| Compound | Symmetry | Functional | Atomic volume [Å³/atom] | experiment |
|---|---|---|---|---|
| cobalt | Pm3̄n | GGA-PBEsol | 11 | Co (Fm-3m): volume = 11.17 Å³/atom (diffraction) |